Computed values

| compound | symmetry | system | lab value | method | remark | highest Γ-point phonon frequency [cm^-1] |
|---|---|---|---|---|---|---|
| TaRu2Ag | Fm-3m | - | - | GGA-PBEsol | without LO-TO splitting | 207 |
| trigonal Hf2SSe3 | P3m1, trigonal | (0001) biaxial strain, ε = -0.5% | - | MACE-MPA-0+D3(BJ) (machine-learned potential) | without LO-TO splitting | 307 |
| CsCl-type ZrCu | - | (111) biaxial strain, ε = +1.5% | - | PET-OMat-S (machine-learned potential) | without LO-TO splitting | 164 |
| WSSe | - | 2D slab, +2.4% in-plane biaxial strain | - | Stillinger-Weber (force field) | without LO-TO splitting | 483 |
| monoclinic Zr4As5P3 | Pm, monoclinic | - | - | PET-OMAD-S (machine-learned potential) | without LO-TO splitting | 342 |
| Ba2TiNbO6 | P4/mmm | - | - | GGA-PBEsol | without LO-TO splitting | 595 |
| monoclinic Cd3HgS4 | Pm, monoclinic | pressurized to 4.5 GPa | - | GGA-PBEsol | without LO-TO splitting | 326 |
| Ca2HfZrO6 | P4/mmm | - | - | GGA-PBEsol | without LO-TO splitting | 827 |
| cubic TiSrO3 | Pm-3m, cubic | - | highest zone-centre phonon = 546 cm⁻¹ (cubic perovskite, earlier experimental reports) | PET-OMat-S (machine-learned potential) | without LO-TO splitting | 510 |
| rhombohedral MoWS2Se2 | R3m, rhombohedral | - | - | PBE+D3(BJ) | without LO-TO splitting | 439 |
| orthorhombic Zn3MgF8 | Immm, orthorhombic | - | - | MACE-MPA-0 (machine-learned potential) | without LO-TO splitting | 483 |
| HfTe2 | - | 2D slab | - | PBE+D3(BJ) | without LO-TO splitting | 182 |
| trigonal S | P3_221, trigonal | - | S (orthorhombic (rhombic), Fddd): highest zone-centre phonon = 473 cm⁻¹ (polycrystal, 300 K, Raman-active Ag internal mode, Raman scattering) | PET-MAD-S 1.6+D3(BJ) (machine-learned potential) | without LO-TO splitting | 459 |
| monoclinic Ti3WSi2Ge2 | Pm, monoclinic | - | - | PET-OMat-S (machine-learned potential) | without LO-TO splitting | 393 |
| trigonal Ga2Cd2O5 | P-3m1, trigonal | - | - | LDA | without LO-TO splitting | 539 |
| tetragonal Ba2SeS | P4/mmm, tetragonal | (001) biaxial strain, ε = +2.4% | - | MACE-MPA-0+D3(BJ) (machine-learned potential) | without LO-TO splitting | 159 |
| monoclinic Pd2Co5 | C2/m, monoclinic | - | - | EAM (force field) | without LO-TO splitting | 281 |
| orthorhombic GeZrO4 | Cmmm, orthorhombic | - | GeZrO4 (I41/a): highest zone-centre phonon = 802 cm⁻¹ (powder, Raman spectroscopy) | SevenNet-0 (machine-learned potential) | without LO-TO splitting | 750 |
| rhombohedral Ru4GeSi3 | R3, rhombohedral | - | - | r²SCAN | without LO-TO splitting | 436 |
| hexagonal Pd2LaGe3 | P6/mmm, hexagonal | - | - | PET-OMat-S (machine-learned potential) | without LO-TO splitting | 228 |
| TiN | - | - | - | WC | without LO-TO splitting | 531 |
| orthorhombic ZnBe3O4 | Amm2, orthorhombic | - | - | GGA-PBE | without LO-TO splitting | 885 |
| tetragonal CsS2 | I4/mmm, tetragonal | - | - | GGA-PBEsol | without LO-TO splitting | 595 |
| hexagonal SnGaTi6 | P-6m2, hexagonal | - | - | PET-OMat-S (machine-learned potential) | without LO-TO splitting | 266 |